HfAu2 (space group I4/mmm); revPBE; heat of formation -0.55 eV per atom
La5Si3 (space group I4/mcm, tetragonal); r2SCAN+D4; heat of formation -0.69 eV per atom
cubic Lu2O3; PBE; a-axis lattice constant 10.443 Å; vs lab value: a = 10.38 Å (cubic bixbyite, 300 K, powder XRD)
Zr2Co (space group I4/mcm, tetragonal); PBE+D3; V/N 17.7 A^3/atom; vs lab value: volume 18.62 Å³/atom (diffraction)
cubic perovskite KMnF3 (space group Pm-3m, cubic); B3LYP; modulus of elasticity in shear (isotropic) 29.2 GPa; isotropic modulus of elasticity E 76.1 GPa; aggregate Poisson's ratio 0.303; C11 114 GPa; C12 40.0 GPa; C13 40.0 GPa; vs lab value: shear modulus 32.5 GPa (VRH average of elastic constants of Aleksandrov et al.), Poisson's ratio 0.294 (perovskite, single crystal, 298 K, Hill average of single-crystal constants, ultrasonic pulse), C11 115.3 GPa (perovskite, 293 K, sound velocity), C12 40.5 GPa (perovskite, single crystal, 298 K, Brillouin light scattering)
cubic diamond (C), on the r2SCAN structure; r2SCAN0; calculated smallest direct gap 7.85 eV; vs lab value: smallest direct gap 7.3 eV (ultraviolet reflectance with Kramers-Kronig analysis)
BaNd2CuO5 (space group P4/mbm, tetragonal); PBE0 (remark: 4f moments left out); magnetization M 0.11 μB per atom
CsYZnSe3 (space group Cmcm, orthorhombic); HSE06; a-axis lattice constant 4.169 Å; b-axis lattice constant 16.162 Å; cell length c 10.996 Å; vs lab value: a = 4.141, b = 15.815, c = 10.928 Å (153 K, diffraction, on the paper's own axes)
hexagonal Pr2O3; RPBE; a-axis lattice constant 3.932 Å; cell length c 6.241 Å; vs lab value: a = 3.851, c = 5.996 Å (hexagonal La2O3 type)
xenotime YPO4 (space group I41/amd, tetragonal); r2SCAN, harmonic; maximum phonon frequency at Γ with the non-analytical term correction 1184 cm⁻¹
haydeeite (Cu3Mg(OH)6Cl2); revPBE; a-axis lattice constant 6.409 Å; cell length c 5.953 Å; vs lab value: a = 6.273, c = 5.747 Å (293 K, diffraction)
rock-salt TiC (space group Fm-3m); vdW-DF3-opt2; modulus of elasticity in shear (isotropic) 187 GPa; isotropic modulus of elasticity E 454 GPa; aggregate Poisson's ratio 0.211; C11 546 GPa; C12 119 GPa; C13 119 GPa; vs lab value: shear modulus 186 GPa (single crystal, 298 K, carbon-deficient, C/Ti 0.91), Young's modulus 460 GPa (sound velocity), Poisson's ratio 0.199 (cubic, 293 K, polycrystal average from single-crystal data), C11 500 GPa (NaCl structure), C12 113 GPa (NaCl structure)